First-principles data

According to SevenNet-l3i5 (machine-learned potential), BaAg2As2 (I4/mmm) has a formation energy of -0.53 eV per atom. According to r2SCAN+D3(BJ), CsRbTeSe (P3m1) (remark: doubtful: it includes the strain energy of another functional's geometry) has a formation energy of -1.08 eV per atom. According to MACE-MPA-0 (machine-learned potential), Ba₄BiCl₅ (Immm) has a formation energy of -2.20 eV per atom. At the SG4 level, MgHgTe₂ (C2/m) shows a formation energy of -0.36 eV per atom. At the DFT (PBEsol) level, Ti₂Ga₃B (Imm2) shows a formation energy of -0.23 eV per atom. At the PBEsol+D3(BJ) level, Sr₄Al₆O₁₂Te (I-43m) (remark: doubtful: it includes the strain energy of another functional's geometry) shows a formation energy of -3.03 eV per atom. According to DFT-LDA, K2MgGeTe4 (I-42m) (remark: doubtful: it includes the strain energy of another functional's geometry) has a formation energy of -0.68 eV per atom. At the r2SCAN meta-GGA level, MgScZn₂ (Fm-3m) shows a formation energy of -0.34 eV per atom. As measured, ZrPd3 (P63/mmc) has a formation enthalpy of -337.6 kJ/mol (powder, direct synthesis calorimetry). According to DFT (PBEsol), ZrPd₃ (I4/mmm) has a formation energy of -0.80 eV per atom. At the RPA@r2SCAN level, SiTiN₂O (I4mm) shows a formation energy of -1.57 eV per atom. At the optB88-vdW level, Tl₃SbS₃ (R3m) (remark: doubtful: it includes the strain energy of another functional's geometry) shows a formation energy of -0.45 eV per atom. At the DFT-LDA level, YCuAs (P-6m2) shows a formation energy of -0.96 eV per atom. At the LAK level, Hf₄PtPd (P4/mmm) shows a formation energy of -0.63 eV per atom. At the DFT (PBEsol) level, MgCdZn₂Te₂Se₂ (C2) shows a formation energy of -0.62 eV per atom. According to PET-OMAD-S (machine-learned potential), Sc2In3AlN6 (C2/m) has a formation energy of -0.77 eV per atom. According to DFT-LDA, Te₄Sb₃AsI₄ (Cm) has a formation energy of -0.36 eV per atom. At the PET-MAD-S 1.6 (machine-learned potential) level, In₂AsBi (I-42d) shows a formation energy of -0.21 eV per atom. At the SCAN+rVV10 level, Fe₃TiSi₂ (P-3m1) shows a formation energy of -0.61 eV per atom. At the r2SCAN+D3(BJ)-ATM level, Zn2VO4 (Fd-3m) shows a formation energy of -2.00 eV per atom. At the r2SCAN meta-GGA level, TiWC₂ (R3m) shows a formation energy of -0.63 eV per atom. According to HSE06 hybrid DFT, Ag₃PS₄ (P-43m) has a formation energy of -0.24 eV per atom. According to optB88-vdW, InH₃ (Immm) has a formation energy of 0.36 eV per atom. According to MACE-MPA-0 (machine-learned potential), Sr₂CdPAs (P2₁/m) has a formation energy of -0.87 eV per atom. According to rSCAN, CaCu₄Cd (F-43m) (remark: doubtful: it includes the strain energy of another functional's geometry) has a formation energy of -0.13 eV per atom. At the r2SCAN+D3(BJ) level, MgAg₂SnS₄ (I-4) shows a formation energy of -0.72 eV per atom. At the SG4 level, Cu₄Zr₂Se₃S₃ (Cm) shows a formation energy of -0.81 eV per atom. At the optB88-vdW level, LaIr (P6₃/mmc) shows a formation energy of -0.66 eV per atom. According to DFT (PBEsol), Si₂GeAl (Cm) has a formation energy of 0.18 eV per atom. At the MACE-MPA-0 (machine-learned potential) level, Sr₂BiNbO₆ (C2/m) shows a formation energy of -2.59 eV per atom. At the HSE06 hybrid DFT level, Cu2PbTe3 (Imm2) shows a formation energy of -0.18 eV per atom. According to PET-OMAD-S (machine-learned potential), Ti₃Pt₂Ga (P4/mmm) has a formation energy of -0.79 eV per atom. According to SevenNet-l3i5 (machine-learned potential), Ag₅AuO₄ (C2/m) (remark: doubtful: it relaxed to a cell whose proportions differ from the given one's by over 8%) has a formation energy of -0.02 eV per atom.